AgIn2 intermetallic (space group P4/nmm)
functional: PBEsol
ΔHf: 0.00 eV per atom

zirconium molybdenum nitride ZrMo2N3 (space group P-6m2)
functional: PET-OMAD-S (machine-learned potential)
ΔHf: -0.87 eV per atom

CaLa2Zn3 intermetallic (space group P4/mmm)
functional: SevenNet-0 (machine-learned potential)
ΔHf: -0.31 eV per atom

CdAl2 (space group Fm-3m)
functional: RPA@r2SCAN
ΔHf: 0.24 eV per atom

TiZr2S3Se3 (space group P3m1)
functional: HSE06
remark: doubtful: it includes the strain energy of another functional's geometry
ΔHf: -1.53 eV per atom

MgMoBr6 (space group R-3)
functional: optB88-vdW
ΔHf: -1.20 eV per atom

ordered In0.6Ga0.4P (space group I-4m2)
functional: WC
remark: doubtful: it includes the strain energy of another functional's geometry
ΔHf: -0.25 eV per atom

MgZr3Zn2NiAl2 (space group Amm2)
functional: r2SCAN
ΔHf: -0.48 eV per atom

NaGeCl3 (space group R3c)
functional: mBEEF
ΔHf: -1.39 eV per atom

NaRhTe2 (space group R-3m)
functional: r2SCAN
ΔHf: -0.68 eV per atom

Mn2InC2 (space group Cmmm)
functional: HSE06
remark: not the ground state; doubtful
ΔHf: 0.53 eV per atom

Sm2Rh6BC (space group Fm-3m)
functional: PBEsol
ΔHf: -0.45 eV per atom

iridium germanide IrGe (space group P213)
functional: PET-MAD-S 1.6 (machine-learned potential)
ΔHf: -0.16 eV per atom
experiment: IrGe (Pnma): formation enthalpy = -66.21 kJ/mol, or -0.3431 eV/atom (direct synthesis calorimetry)

In4PBiSb2 (space group R3m)
functional: PET-OMAD-S (machine-learned potential)
ΔHf: -0.03 eV per atom

AgZn2Ga intermetallic (space group R3m)
functional: PBEsol
ΔHf: -0.01 eV per atom

nickel cyanamide (space group Cmcm)
functional: HSE06
ΔHf: -0.08 eV per atom

In2Al3N3P2 (space group R3m)
functional: r2SCAN+SOC
ΔHf: -0.49 eV per atom

MoPtNi2 intermetallic (space group Pmm2)
functional: r2SCAN
ΔHf: -0.11 eV per atom

Rb2AgNbO4 (space group I-4)
functional: r2SCAN+D3(BJ)-ATM
ΔHf: -2.02 eV per atom

praseodymium gallium selenide PrGaSe2 (space group Pm)
functional: PBEsol
ΔHf: -1.32 eV per atom

SrB2C2 (space group I4/mcm)
functional: SG4
ΔHf: -0.26 eV per atom

Rb4Al3GaSi2Ge2 (space group Imm2)
functional: r2SCAN
ΔHf: -0.16 eV per atom

magnesium zinc sulfide Mg2Zn5S7 (space group R3m)
functional: PBEsol
ΔHf: -0.99 eV per atom

HfTiMoPt intermetallic (space group I4/mmm)
functional: MACE-MPA-0 (machine-learned potential)
ΔHf: -0.62 eV per atom

Cu3TaSe3Te (space group R3m)
functional: OFR2
ΔHf: -0.47 eV per atom

WMoRu3Ir3 intermetallic (space group Amm2)
functional: r2SCAN+SOC
ΔHf: -0.28 eV per atom

magnesium lithium tin sulfide MgLi2SnS4 (space group I-42m)
functional: MACE-MPA-0 (machine-learned potential)
ΔHf: -1.05 eV per atom

lithium copper titanium sulfide Li2Cu2TiS4 (space group I-42m)
functional: PET-MAD-S 1.6 (machine-learned potential)
ΔHf: -1.19 eV per atom

silver lithium iodide Ag4LiI5 (space group R-3m)
functional: r2SCAN
ΔHf: -0.61 eV per atom

TaAu intermetallic (space group P4/nmm)
functional: LDA
ΔHf: -0.11 eV per atom

Cu2InBTe4 (space group I-4)
functional: r2SCAN+SOC
remark: doubtful: it includes the strain energy of another functional's geometry
ΔHf: -0.09 eV per atom

TiNi4Pt intermetallic (space group F-43m)
functional: LDA
remark: doubtful: it includes the strain energy of another functional's geometry
ΔHf: -0.42 eV per atom